Formula & Space group & Case & Theory & Remark & Result & experiment \\
\hline
NaCs$_3$H$_4$ & Pmmm & - & r2SCAN & - & CBM effective mass 0.49 m0 & - \\
Ga$_3$As$_2$Sb & P2/m & - & r2SCAN & - & atomic volume 20.5 Å³ per atom & - \\
Au$_2$Ag & P6$_3$/mmc & - & PET-OMAD-S (machine-learned potential) & - & formation enthalpy 0.05 eV atom⁻¹ & - \\
Ta$_3$NbN$_4$O$_4$ & Cm & (001) plane strained biaxially by +1% & PBEsol & - & atomic volume 13.6 Å³ per atom & - \\
HfZrSe$_3$Te & - & 2D sheet & PBEsol & doubtful & average DOS within approximately ±0.2 eV of the Fermi level 0.143 states/eV per atom & - \\
BiSbSeTe$_2$ & R3m & - & PET-MAD-S 1.6+D3(BJ) (machine-learned potential) & - & frequency of the lowest Γ-point optical mode (negative values denote imaginary frequencies) 40.17 cm-1 & - \\
TaNb3Se6 & Pm & +2% biaxial strain in the (001) plane & PW91+SOC & - & average DOS within approximately ±0.2 eV of the Fermi level 0.449 states/eV per atom & - \\
CdZnHf$_4$O$_{10}$ & Amm2 & - & r2SCAN & - & atomic volume 13.8 Å³ per atom & - \\
NiTi$_2$ & Fm-3m & - & PBE & - & atomic volume 16.7 Å³ per atom & NiTi2 (Fd-3m): volume 15.11 Å³/atom (diffraction) \\
CsCdI$_2$Br & Pmmm & - & PBEsol & - & cell parameter a 4.333 Å; unit-cell parameter b 5.453 Å; cell parameter along the c axis 7.952 Å; density 5.117 g/cm3; avg. NN distance r$_{NN}$ 3.080 Å & - \\
WTiO$_4$ & Cmmm & - & RPBE & - & atomic volume 11.3 Å³ per atom & - \\
PdAl & Pm-3m & on the lattice of PdIn & r2SCAN & - & average DOS within approximately ±0.2 eV of the Fermi level 0.347 states/eV per atom; mean Fermi velocity ⟨v$_F$⟩ 9.812 10⁵ m/s; Hill shear modulus 23.92 GPa; Young's modulus (Voigt–Reuss–Hill average) 62.06 GPa; elastic stiffness constant C$_{11}$ 70.90 GPa; elastic stiffness constant C$_{12}$ 41.06 GPa & - \\